Simulation summary

RhC6N6H3 (P-31m) | PBEsol+DMFT | largest screened d-shell local moment in the paramagnetic phase: 0.033 Bohr magnetons | maximum instantaneous local moment of a d shell: 1.214 Bohr magnetons
Ba2CaB2Se6 (C2/m) | DFT-LDA | effective mass of electrons: 0.84 m_e
tantala (Pnma), on the lattice of V2O5 | DFT (r2SCAN) | average nearest-neighbor distance: 1.870 angstrom
tellurium dioxide (C2/c) | r2SCAN+D3(BJ) | V/N: 15 Å³ per atom [lab value: TeO2 (P41212): volume = 14.70 Å³/atom (diffraction)]
AgCu2Sn4 (R-3m) | PET-OMat-S (machine-learned potential) | V/N: 22 Å³ per atom
TiIr (P4/mmm), +5.4% shear strain between [001] and [100] | DFT-LDA | D(E) averaged from about 0.2 eV below to about 0.2 eV above EF: 0.956 states/eV per atom | average Fermi velocity: 4.491 10⁵ m/s | energy relative to the unstrained structure: 10.13 meV atom⁻¹ | shear stress σs: 4.470 GPa
AgCuHgGeS4 (I-4), -1% uniaxial strain along [100] | DFT (r2SCAN) | computed direct gap Eg,dir: 0.268 eV
YLu2TaO7 (Cmcm) | HSE06+BSE (remark: doubtful) | lowest direct exciton binding energy: 0.658 eV | refractive index n at 589 nm with electron-hole interaction: 2.083
Sr10N4SeS3 (P1), -2% biaxial strain in the (010) plane | hybrid DFT (HSE06) | computed Eg: 1.7 eV
Ru4Rh2NiAl7 (C2/m) | DFT-LDA | computed Eg: 0.0 eV
Hg3Sn2Se2Te3 (C2/m) | DFT (PBEsol) | bulk modulus B0: 54 GPa
La6Sn3N2 (I4/mmm) | DFT (r2SCAN) | E_f: -1.2 eV/atom
Cs2NiTeO6 (P-3m1) | PET-MAD-S 1.6 (machine-learned potential) | V/N: 18 Å³ per atom
keatite (silica) (P43212), +0.75% uniaxial strain along [001] | CHGNet 0.3.0 (machine-learned potential) | V/N: 15 Å³ per atom [lab value: unstrained SiO2 (P43212): volume = 13.22 Å³/atom (293 K, diffraction)]
CsLiO2 (C2/c) | sX-LDA | computed Eg: 4.0 eV
Pb4Hf3O10 (I4/mmm), on the lattice of Ba4Hf3O10 | mTASK | computed direct gap Eg,dir: 3.568 eV